Calculated properties

With r2SCAN+U, at 300 K with vibrations, we obtain for YMoO3 (space group Pnma, #62) a r2SCAN+U volume at 300 K including vibrational effects of 12.49 Å³/atom. Measurements on CaWO4 (I41/a) find a volume of 13.03 Å³/atom (diffraction). With r2SCAN+U, at 300 K with vibrations, we obtain for scheelite CaWO4 a r2SCAN+U volume at 300 K including vibrational effects of 13.18 Å³/atom. With r2SCAN+U, at 300 K with vibrations, we obtain for Li2VF5 (space group C2/c, #15) a r2SCAN+U volume at 300 K including vibrational effects of 10.76 Å³/atom. Experimentally, LiNiPO4 (Pnma) has a volume of 9.81 Å³/atom (diffraction). With r2SCAN+U, at 300 K with vibrations, we obtain for olivine LiNiPO4 a r2SCAN+U volume at 300 K including vibrational effects of 9.99 Å³/atom.